Ti2FeCoO6 (R3) | PBEsol | largest single-site spin moment (m_max) 3.616 μB
γ-Ni2O4Si | LDA | largest single-site spin moment (m_max) 1.531 μB; vs experiment: Ni2O4Si (Pnma): ordered moment 2.08 μB (for Ni, the larger of two sites' moments, at 2 K, by neutron diffraction, on a powder)
S4VZr (Pc) | HSE06 | largest single-site spin moment (m_max) 1.347 μB
CrGeTe3 (R-3) | PBE+D3(BJ) | largest single-site spin moment (m_max) 2.804 μB; vs experiment: ordered moment 3 μB (layered van der Waals crystal, ferromagnetic, single crystal, for Cr, 10 K, magnetization)
ordered SnSe1.5S0.5, tin-site vanadium (next to 6 Se) in a sheet, 1 in 12 | r2SCAN | largest single-site spin moment (m_max) 1.238 μB
MnSe (R-3m) | PBE+U | largest single-site spin moment (m_max) 4.540 μB
stishovite (O2Si) (P42/mnm), N_O center, 6.25% N | LDA (remark: doubtful) | largest single-site spin moment (m_max) 0.501 μB
tetragonal BaO3Ti (P4mm), Ti_i⁰ center, under -1% of biaxial strain in the (001) plane, 40-atom cell | PBEsol | largest single-site spin moment (m_max) 0.937 μB
CuLi2O8W2 (P-1) | PW91 | largest single-site spin moment (m_max) 0.578 μB; vs experiment: ordered moment 0.65 μB (for Cu, 1.5 K, neutron powder diffraction)
MnSnO4 (P2/m) | PBEsol | largest single-site spin moment (m_max) 2.431 μB
AgCo2Ir (Pmmm), (110) slab, 6.4 Å film | PBEsol | largest single-site spin moment (m_max) 1.921 μB
MnPS3, ultrathin sheet | HSE06 (remark: not the ground state) | largest single-site spin moment (m_max) 4.454 μB